monoclinic NaAg2TeCl8 (P2/m); r²SCAN+rVV10; magnetisation 0.039 T; spin polarisation at Fermi level -100 %
orthorhombic RuIrO4 (Cmmm); r²SCAN; bulk modulus 284 GPa
orthorhombic CsAgPuSe3 (Cmcm); r²SCAN+rVV10; band centre from the valence band top (filled shells, Pu 5f) -1.39 eV; electrons per atom (filled shells, Se 4p) 4.6; band centre from the valence band top (filled shells, Se 4p) -2.09 eV
orthorhombic AgCrF4 (Cmmm); r²SCAN+U; net magnetic moment 0.50 μB per atom
monoclinic Fe2AsSe3 (Pm); r²SCAN; mean Bader charge (Fe) 0.58 e; mean Bader charge (As) -0.06 e; mean Bader charge (Se) -0.37 e
Cs2KYCl6 (P21/c); r²SCAN+rVV10; volume 33.7 Å³ per atom
tetragonal LaPt2Ag2 (I4/mmm); r²SCAN; interband ε2 (3 eV) 13; interband ε2 (5 eV) 6.5
monoclinic Ni3FeSe8 (C2/m); HSE06; calculated band gap 0.00 eV
CsZn2CrI8 (R-3); r²SCAN+U+rVV10; other spins edge below the valence band top 0.00 eV; other spins edge above the conduction band bottom 1.67 eV
tetragonal Hf3TiO8 (I-42m); r²SCAN shifted to the HSE06 gap; onset of direct absorption at 1 per μm 5.39 eV; calculated onset above band gap 0.23 eV; onset of direct absorption at 10 per μm 5.51 eV; direct absorption at 589 nm 0.00 per μm; efficiency of an ideal solar cell 0.5 μm thick by direct absorption 0.0 %
trigonal Ba3Cr2H12 (P-3m1); r²SCAN; mean electron effective mass 1.90 electron masses
Pd8Au (I4/mmm); r²SCAN; nearest neighbours (Pd–Pd) 2.76 Å; nearest neighbours (Pd–Au) 2.80 Å
orthorhombic CdSnO3 (cadmium metastannate) (Pnma); HSE06; calculated band gap 2.57 eV [observed: band gap 3.0 eV (powder)]
LaYInAl (P4mm); r²SCAN; quadrupole coupling size (Al) 0.241 MHz; highest NQR line (Al) 0.072 MHz
V3MoFe2 (P4/mmm); r²SCAN; permittivity at 633 nm (ε1) 5.2; permittivity at 633 nm (ε2) 29
LaZrAu2Ga2 (P-6m2); r²SCAN; volume 21.1 Å³ per atom
rhombohedral NbSeS (R3m); r²SCAN+rVV10; energy above hull 9 meV/atom; cohesive energy 5.30 eV/atom; density 5.38 g/cm³
Ba2Ag6InAl (C2/m); r²SCAN; elastic constant (C44) 29.9 GPa; elastic constant (C55) 16.1 GPa; elastic constant (C66) 26.4 GPa; elastic constant (C15) 5.0 GPa; elastic constant (C25) -8.0 GPa; elastic constant (C35) 3.5 GPa
triclinic C28H29NO5 (P1); r²SCAN+rVV10; mean Bader charge (C) 0.20 e; mean Bader charge (H) 0.05 e; mean Bader charge (O) -1.17 e; mean Bader charge (N) -1.25 e
Rb2SnCl4F2 (C2/m), 119Sn Mössbauer spectrum; r²SCAN+rVV10; isomer shift against CaSnO3 or SnO2 (Sn) 0.32 mm/s; quadrupole splitting (Sn) 0.41 mm/s; field gradient Vzz (Sn) -4.94 ×10²¹ V/m²; field gradient's asymmetry (Sn) 0.09
trigonal SrMnF6 (P-31c); r²SCAN+U; calculated band gap 4.05 eV
orthorhombic CsAgF5 (Immm); r²SCAN; distance to the next valence band of its spin 0.74 eV
orthorhombic Sr2BiInTe5 (Cmc21); r²SCAN+rVV10; mean electron effective mass 0.22 electron masses
C17H15NO3 (P-1); r²SCAN+rVV10; mean Bader charge (C) 0.21 e; mean Bader charge (H) 0.08 e; mean Bader charge (O) -1.17 e; mean Bader charge (N) -1.28 e
hexagonal Pu3Cl3F5 (P-62m); r²SCAN+U; states at the Fermi level 0.86 per eV per atom
Y5SiS4 (I4/m); r²SCAN; formation energy -2.05 eV per atom
tetragonal HfIrAu (I4mm); r²SCAN; reflectance (450 nm) 42 %; reflectance (550 nm) 40 %; reflectance (633 nm) 41 %; reflectance (650 nm) 41 %
hexagonal Ba3ErRu2O9 (P63/mmc); r²SCAN; bulk modulus 134 GPa
orthorhombic CaZnSi (Pnma); r²SCAN; formation energy -0.49 eV per atom
triclinic C18H8Cl2F3N5O2 (P-1); r²SCAN+rVV10; volume 11.7 Å³ per atom
Rb2PtCl4 (P4/mmm); r²SCAN+rVV10; hole mass (in the ab plane) 19 m_e; hole mass (along c) 4.6 m_e
PuTcF7 (P21); r²SCAN shifted to the HSE06 gap; refractive index at long wavelengths 1.74; electronic permittivity 3.03; refractive index at 589 nm 2.01; birefringence at long wavelengths 0.068; birefringence at 589 nm 0.235; onset of direct absorption at 1 per μm 2.24 eV